DFT results

| formula | space group | system | method | remark | result | observed |
|---|---|---|---|---|---|---|
| orthorhombic Na2CoS2 | Ibam, orthorhombic | As-on-S substitution (As_S), substituted fraction x = 1/12 | DFT (r2SCAN) | - | near-Fermi-level density of states (DOS, window half-width ≈ 0.4 eV) 0.192 states/eV per atom; spin polarisation near the Fermi level -62.01 %; cell spin magnetic moment 19 μB; largest local spin magnetic moment μ_spin 2.468 μB | - |
| orthorhombic AgInHfS4 | Imma, orthorhombic | Cd-on-In substitution (Cd_In), substituted fraction x = 1/4 | rev-vdW-DF2 | - | substitution energy E_sub 0.91 eV | - |
| CsCl-type TiCo | - | Bi-on-Ti substitution (Bi_Ti), substituted fraction x = 1/16 | MS1 | doubtful: it includes the strain energy of another functional's geometry | substitution energy E_sub 1.59 eV | - |
| monoclinic Zr2Nb2WC5 | Cm, monoclinic | neutral Zr vacancy defect (Vac_Zr) (site 1 of 2), periodic cell with 30 atoms | hybrid DFT (HSE06) | - | near-Fermi-level density of states (DOS, window half-width ≈ 0.4 eV) 0.202 states/eV per atom | - |
| Ti4Co7Ge6 | Im-3m | Nb substituting for Ti, 1 in 8 | DFT (PBEsol) | - | near-Fermi-level density of states (DOS, window half-width ≈ 0.4 eV) 0.806 states/eV per atom | - |
| tetragonal YMn2Al2C | P4/mmm, tetragonal | - | DFT (r2SCAN) | - | unit cell dimension a 3.889 Å; c 5.678 Å | - |
| triclinic NaAgCl6 | P-1, triclinic | S-on-Cl substitution (S_Cl) (3-fold site), substituted fraction x = 1/24 | rVV10 | - | calculated E_LUMO − E_HOMO 0.371 eV | - |
| rhombohedral SrPbH6 | R-3, rhombohedral | - | DFT (r2SCAN) | - | unit cell dimension a 6.987 Å; c 6.751 Å; density 5.251 g/cm³; average distance from each atom to its closest neighbor 2.024 Å; average distance d_avg from Pb to the 6 nearest atoms 1.944 Å | - |
| ThBrCl | P21/m | I substituting for Br, 1 in 8 | optB86b-vdW | - | near-Fermi-level density of states (DOS, window half-width ≈ 0.4 eV) 0.480 states/eV per atom | - |
| orthorhombic Pb2SSe | Pmn21, orthorhombic | (1 0 0)-oriented surface, film thickness 8.6 Å | DFT (r2SCAN) | - | surface formation energy 0.27 J/m² | - |
| cubic SnO2 | Fd-3m, cubic | (0 0 1)-oriented surface, film thickness 11.2 Å | DFT (PBEsol) | - | valence band maximum below the vacuum level 6.39 eV | SnO2 (P42/mnm): ionisation energy 8.6 eV |
| monoclinic Nb3PS6 | P21/m, monoclinic | - | DFT (PBEsol) | - | formation energy -0.83 eV per atom | - |
| rhombohedral In2ZrI6 | R-3, rhombohedral | - | rVV10 | - | C33 21.91 GPa; C44 8.57 GPa; νH 0.342 | - |
| rhombohedral ScZr4Ni5Sn5 | R3m, rhombohedral | neutral Zr on the Sn site (Zr_Sn) (site 3 of 5), periodic cell with 45 atoms | r2SCAN+rVV10 | doubtful: the average over energy may be far from the value at the Fermi level itself, and can even change the other way | near-Fermi-level density of states (DOS, window half-width ≈ 0.4 eV) 0.397 states/eV per atom | - |
| MgHg2ZnS4 | R3m | Au substituting for Zn, 1 in 4 | r2SCAN+rVV10 | doubtful: the moment doesn't fit the electron count, so bands are partly filled on this k-mesh | cell spin magnetic moment 0.556 μB; largest local spin magnetic moment μ_spin 0.146 μB | - |
| monoclinic TiMoW4PtAl | Pm, monoclinic | - | r2SCAN-L | - | cell volume per atom 15.7 A^3/atom | - |
| rhombohedral Zr3NbS8 | R-3m, rhombohedral | - | rVV10 | - | compression modulus 40 GPa | - |
| SrHg2InBi | C2/m | - | DFT (r2SCAN) | - | near-Fermi-level density of states (DOS, window half-width ≈ 0.4 eV) 0.264 states/eV per atom | - |
| InGaCl6 | - | 2D slab | G0W0+BSE | - | binding energy Eb of the lowest-energy direct exciton 2.330 eV; lowest dipole-allowed exciton energy 5.157 eV | - |
| monoclinic SiGe5C4 | Cm, monoclinic | - | MS2 | - | near-Fermi-level density of states (DOS, window half-width ≈ 0.4 eV) 0.086 states/eV per atom | - |
| tetragonal Mg6CuZn | I4/mmm, tetragonal | - | HISS | - | calculated VBM–CBM gap 0.00 eV | - |
| wurtzite-stannite Cu2CdSiS4 | - | Se-on-Cu substitution (Se_Cu), substituted fraction x = 1/8 | r2SCAN+rVV10 | - | calculated widest DOS gap near the Fermi level EF 1.391 eV; calculated E_LUMO − E_HOMO 0.035 eV | undoped Cu2CdSiS4 (Pmn21): optical gap 2.52 eV (at an unstated temperature, by diffuse reflectance spectroscopy) |
| tetragonal LaRhGa4Si2 | P4/mmm, tetragonal | - | BEEF-vdW | - | formation energy -0.48 eV per atom | - |
| monoclinic Fe5Ni | C2/m, monoclinic | - | PBEsol+SOC | not the ground state | total magnetic moment per atom 0.41 μB/atom | - |
| tetragonal Zr5Co2Ga | I4/mcm, tetragonal | Zn-on-Ga substitution (Zn_Ga), substituted fraction x = 1/4 | hybrid DFT (HSE06) | - | substitution energy E_sub 1.05 eV | - |
| tetragonal Y4CSn2 | I4/mmm, tetragonal | neutral C vacancy defect (Vac_C), periodic cell with 35 atoms | r2SCAN+D3(BJ) | doubtful: the moment doesn't fit the electron count, so bands are partly filled on this k-mesh | cell spin magnetic moment 1.07 μB; largest local spin magnetic moment μ_spin 0.070 μB | - |
| triclinic Ag2Cr2O7 | P-1, triclinic | Pb-on-Ag substitution (Pb_Ag) (5-fold site), substituted fraction x = 1/8 | WC | - | cell spin magnetic moment 1 μB; largest local spin magnetic moment μ_spin 0.655 μB | - |
| orthorhombic LaPt3Au | Imm2, orthorhombic | - | DFT (PBEsol) | - | cell volume per atom 19.2 A^3/atom | - |
| Y3PdAg2 | P-3m1 | - | DFT (PBEsol) | - | C33 131.9 GPa; C44 28.73 GPa; νH 0.338; polycrystalline longitudinal sound velocity 4.109 km s⁻¹; polycrystalline transverse sound velocity 2.033 km s⁻¹; Debye temperature from elastic wave velocities 241.7 K | - |
| tetragonal WMo3N2 | P-4m2, tetragonal | - | SCAN+rVV10 | - | near-Fermi-level density of states (DOS, window half-width ≈ 0.4 eV) 0.604 states/eV per atom | - |
| orthorhombic Rb2PdCl3I | Amm2, orthorhombic | - | DFT (r2SCAN) | - | Voigt–Reuss–Hill shear modulus 7.21 GPa; aggregate Young's modulus Y (VRH) 18.11 GPa; νH 0.255; polycrystalline longitudinal sound velocity 2.519 km s⁻¹; polycrystalline transverse sound velocity 1.444 km s⁻¹; Debye temperature from elastic wave velocities 146.0 K | - |
| monoclinic Sc5ZrN6 | C2/m, monoclinic | - | DFT (PBEsol) | - | cell volume per atom 11.2 A^3/atom | - |